Formula, Space group, Case, Theory, Remark, Result, experiment
Ni2Ge (dinickel germanide), "P6_3/mmc, hexagonal", -, DFT-PBEsol, -, mean atomic volume 11.4 A^3/atom, -
Co3Fe2, "I4/mmm, tetragonal", -, DFT-PBE, -, density 8.529 g/cm3; average nearest-neighbor distance 2.486 Å; unit-cell edge length a 2.520 Å; c-axis length 17.68 Å; ⟨d⟩ from the Co site to its 12 NNs 2.507 Å, -
CoFeB2, "P2_1/m, monoclinic", -, PET-OMat-S (machine-learned potential), -, shear modulus (VRH average) 144.3 GPa; isotropic Young's modulus in the Voigt–Reuss–Hill (VRH) scheme 369.3 GPa; ν (Hill average) 0.280; longitudinal acoustic velocity (polycrystalline average) 8.088 km/s; transverse wave speed c_T in a polycrystalline solid 4.471 km/s; Debye temperature derived from elastic moduli 746.4 K, -
NbTaV2O8, "C2/m, monoclinic", -1.5% biaxial strain in the (100) plane, DFT (LDA), -, density of states within about 0.4 eV of the Fermi energy 0.567 states/eV per atom; degree of spin polarisation around E_F 60.27 %; maximum atom-resolved spin moment 1.371 μB; energy difference ΔE with respect to the unstrained lattice 3.677 meV/atom; average of the two in-plane principal stresses (tension taken as positive) -3.605 GPa, -
Bi5Sb3Te12, Pm, -, DFT-PBEsol, -, average electron effective mass 0.20 m_0, -
SbNbO4, "P2_1/c, monoclinic", -, WC, -, calculated smallest valence-to-conduction band gap at the same k-point 2.027 eV, "SbNbO4 (Pna21): band gap 3.1 eV (powder, diffuse reflectance)"
AlB5P6, "P-6m2, hexagonal", -, PBE+D3(BJ), -, heat of formation 0.36 eV/atom, -
AlInO3, "R3c, rhombohedral", +4.5% biaxial strain in the (11-20) plane, DFT-PBE, -, calculated smallest valence-to-conduction band gap at the same k-point 2.192 eV, -
GaV3Ti3Ge, "R3, rhombohedral", -, DFT-PBEsol, -, mean atomic volume 14.3 A^3/atom, -
MoWO6, "Pmc2_1, orthorhombic", -, vdW-DF-C09, -, average electron effective mass 0.77 m_0, -
SnHfS2Se2, "C2, monoclinic", -, DFT-PBEsol, -, transverse wave speed c_T in a polycrystalline solid 1.188 km/s; Debye temperature derived from elastic moduli 127.8 K, -
ZnO (zinc oxide), -, -, GW (G₀W₀@PBE), -, calculated smallest valence-to-conduction band gap at the same k-point 2.081 eV, band gap 3.34 eV
Au3PdSr2Ge4, "I2_12_12_1, orthorhombic", -, PET-OMat-S (machine-learned potential), -, shear modulus (VRH average) 22.30 GPa; isotropic Young's modulus in the Voigt–Reuss–Hill (VRH) scheme 60.22 GPa; highest phonon frequency at q = 0 for the cell used in the calculation 195.4 cm-1; ΔE relative to the C222 configuration -0.049 meV/atom; ν (Hill average) 0.350; longitudinal acoustic velocity (polycrystalline average) 3.299 km/s, -
VMoN2, P3m1, -, SevenNet-l3i5 (machine-learned potential), -, lowest q = 0 optical phonon frequency ν_opt (minus sign if imaginary) 91.55 cm-1, -
VTaCN, "P3m1, trigonal", -, TPSS, -, density of states within about 0.2 eV of the Fermi energy 0.655 states/eV per atom; average v_F 2.915 10⁵ m/s, -
Mg2ZrTiO6, I4/m, -, hybrid DFT (HSE06), -, calculated smallest valence-to-conduction band gap at the same k-point 4.016 eV, -
PbSnTe2, R-3m, -, PBE0, -, calculated band gap 1.30 eV, -
In4Pd2GdLu4, "Pbam, orthorhombic", -, PBE+U, -, unit-cell edge length a 8.061 Å; b 18.08 Å; c-axis length 3.587 Å, -
LaB6 (lanthanum hexaboride), "Pm-3m, cubic", -, DFT-PBEsol, -, mean atomic volume 10.1 A^3/atom, volume 10.26 Å³/atom (diffraction)
Sb2Se3 (antimony selenide), "Pnma, orthorhombic", +0.75% uniaxial strain along [010], GLLB-SC, doubtful, average electron effective mass 0.22 m_0, unstrained Sb2Se3 (Pnma): electron mass 2.2 m_e
VCr2N3, P-6m2, -, DFT-PBEsol, -, density of states within about 0.2 eV of the Fermi energy 0.646 states/eV per atom, -
FeYSi, "P4/nmm, tetragonal", -, DFT-PBEsol, -, density of states within about 0.2 eV of the Fermi energy 0.897 states/eV per atom, -
Sn2Fe3La, "P6/mmm, hexagonal", +1.6% biaxial strain in the (0001) plane, MACE-MPA-0 (machine-learned potential), -, mean atomic volume 19.6 A^3/atom, -
Sn (tin), "Pm-3m, cubic", -, PET-OMAD-S (machine-learned potential), -, mean atomic volume 27.8 A^3/atom, Sn (I41/amd): volume 27.05 Å³/atom (diffraction)